DFT results

GGA-PBE run on Cu3CsS2 (P-3m1), -4.5% strain along the [1-100] axis, no transverse cell relaxation finished: static dielectric constant = 7.0
GGA-PBE run on BiPb2ScO6 (Fm-3m) finished: volume = 14.6 Å³/atom
HSE06@PBE run on MoW2S4Se2, nanosheet, +4% equibiaxial in-plane strain (remark: doubtful) finished: electron affinity = 4.30 eV
GGA-PBEsol run on AlLaCaO4 (I4mm) finished: elastic constant C13 = 125.5 GPa, elastic constant C33 = 258.3 GPa, elastic constant C44 = 97.78 GPa, Poisson's ratio (Hill average) = 0.269, longitudinal speed of sound in a polycrystal = 7.349 km/s, transverse speed of sound in a polycrystal = 4.130 km/s
MACE-MPA-0 (machine-learned potential) run on NaLiNb2O6 (R3) finished: volume = 12.0 Å³/atom
GGA-PBE run on wurtzite MgTe, -1.5% equibiaxial strain in (10-10) finished: volume = 33.9 Å³/atom; vs expt.: unstrained MgTe (P63mc): volume = 33.00 Å³/atom (diffraction)
GGA-PBEsol run on ordered Mg0.5Zn0.5O (P3m1), P3m1 ordering, 50% unlike pairs finished: volume = 11.9 Å³/atom
GGA-PBEsol run on Sn2ZrHfSe8, nanosheet, +1.5% equibiaxial in-plane strain finished: mean distance to the nearest neighbour = 2.689 Å, height between the outermost atoms = 3.146 Å, shortest distance from Se to its first shell of neighbours = 2.669 Å, longest distance from Se to its first shell of neighbours = 2.794 Å
GFN1-xTB (tight binding) run on ordered WS0.5Se1.5 (P-3m1) finished: volume = 18.4 Å³/atom
PET-OMat-S (machine-learned potential) run on TiTaSiGe (Pmmm), -1% biaxial strain in the (001) plane finished: energy relative to the unstrained cell = 1.610 meV/atom, mean in-plane stress, positive in tension = -1.643 GPa
GGA-PBEsol run on EuGeN2 (P3m1), +1.2% [1-100] uniaxial strain finished: lattice constant a = 3.501 Å, lattice constant c = 5.854 Å, density = 6.804 g/cm³, mean distance to the nearest neighbour = 1.987 Å, shortest distance from N to its first shell of neighbours = 1.810 Å, longest distance from N to its first shell of neighbours = 2.107 Å
PET-OMat-S (machine-learned potential) run on Zr2HfN3 (P-6m2) finished: formation energy = -1.77 eV/atom
GGA-PBEsol run on InMo3Se3 (P63/m) finished: calculated band gap = 0.00 eV; vs expt.: band gap = 0 eV (a metal, no gap)
GGA-PBEsol run on GeBiSbTe4, sheet, +3% uniaxial strain along a shortest lattice vector finished: energy relative to the unstrained cell = 4.898 meV/atom, uniaxial stress, positive in tension = 2.333 N/m
HSE06 hybrid DFT run on SnIn2CuO6 (P-6m2) finished: calculated band gap = 0.00 eV
GGA-PBEsol run on MoW2NbSe8 (Pmm2) (remark: doubtful: the average over energy may be far from the value at the Fermi level itself, and can even change the other way) finished: density of states within about 0.4 eV of the Fermi level = 0.256 states/eV per atom
GGA-PBE run on tetragonal TiPbO3, +2.4% strain along the [100] axis, no transverse cell relaxation finished: static dielectric constant = 34.7; vs expt.: unstrained TiPbO3 (tetragonal perovskite, P4mm): static permittivity = 200 (298 K)
DFT-LDA run on Mg3NF3 (Pm-3m) finished: volume = 10.5 Å³/atom; vs expt.: volume = 10.71 Å³/atom (diffraction)
MACE-MPA-0 (machine-learned potential) run on AlNb3C2 (P63/mmc), -0.5% [0001] uniaxial strain finished: volume = 13.6 Å³/atom
GGA-PBEsol run on LaBaLiTeO6 (F-43m), 16 GPa (remark: doubtful) finished: hole mass (harmonic mean over directions) = 1.180 m_e
GGA-PBEsol run on α-ZnP2 (P43212) finished: formation energy = -0.24 eV/atom; vs expt.: formation enthalpy = -101.7 kJ/mol (tetragonal, 298 K)
rVV10 run on GaB2N2Sb (Cm) finished: mean distance from the Ga site to its 2 nearest neighbours = 2.315 Å
GGA-PBE run on Zn2SnGeO6 (R3) finished: lattice constant a = 5.215 Å, lattice constant c = 13.76 Å, density = 6.427 g/cm³, mean distance to the nearest neighbour = 1.965 Å, shortest distance from O to its first shell of neighbours = 1.914 Å, longest distance from O to its first shell of neighbours = 2.324 Å
optB88-vdW run on PtCs2 (P63/mmc) finished: volume = 38.9 Å³/atom